First-principles data

Within GGA-PBE, Pb2SnTiO6 (#123) (at 6 GPa) is found to have a V/N of 13.0 Å3/atom.

Within GGA-PBEsol, Fe2NCl (#156) is found to have a V/N of 12.8 Å3/atom.

Within GGA-PBEsol, GeSi5N8 (#6) (+1.5% biaxial strain in the (001) plane) is found to have a V/N of 11.0 Å3/atom.

Within PBE+D3, Zn2AsI (#156) is found to have a formation enthalpy of -0.34 eV/atom.

Within r²SCAN+rVV10, Sn2SeTe (#11) is found to have a calculated E_g (direct) of 0.749 eV.

GeSSe (#7) was studied in DFT-LDA, where its m_h* (harmonic average over directions) equals 0.497 m0.

EuGaO3 (#12) (-0.8% uniaxial strain along [100]) was studied in HSE06 hybrid DFT, where its magnetic moment per atom equals 1.20 μB per atom.

Within LDA+U, B3 ZnO is found to have a calculated E_g (direct) of 1.493 eV. Measurements on it find a band gap of 3.27 eV (zinc blende).

antifluorite Na2Te was studied in DFT-LDA, where its Poisson's ratio ν_H in the Hill approximation equals 0.276, its longitudinal acoustic velocity (polycrystalline average) equals 3.505 km s⁻¹, its speed of sound (shear waves, polycrystal) equals 1.951 km s⁻¹ and its θ_D from elastic constants equals 208.1 K.

BSbO4 (#141) was studied in r2SCAN meta-GGA, where its effective mass of electrons equals 0.29 m0.

Within GGA-PBE, KNaPt4Se3S3 (#8) is found to have a length of lattice vector a of 12.71 Å, a b of 7.323 Å, a lattice parameter c of 7.594 Å, a ρ of 6.723 g/cm3, a mean nearest-neighbour (NN) spacing of 2.516 Å and a lattice parameter β (conventional cell) of 124.8 degrees.

Within GGA-PBEsol, PbBeSSe (Pmm2) is found to have a ρ of 5.792 g/cm3, a mean nearest-neighbour (NN) spacing of 2.408 Å, a length of lattice vector a of 3.740 Å, a b of 5.221 Å, a lattice parameter c of 4.805 Å and a ⟨d_NN⟩ (Be site, 2-fold coordination) of 2.055 Å.

MnS (R-3m) was studied in DFT-LDA, where its V/N equals 15.3 Å3/atom. In experiments on MnS (F-43m), the volume is 21.95 Å³/atom (diffraction).

A sheet of GeSe was studied in GGA-PBE (remark: without LO-TO splitting), where its ω_max(Γ) equals 232 cm-1.

Ge3Sc2Se3Te3 (C2/m) was studied in GGA-PBE (remark: doubtful: the gap is so narrow that the bands may be inverted), where its effective mass of electrons equals 0.60 m0.

Ga5AlN6 (#8) was studied in GFN1-xTB (tight binding), where its minimum optical phonon frequency ω_min at the Γ point (imaginary modes negative) equals 86.50 cm-1.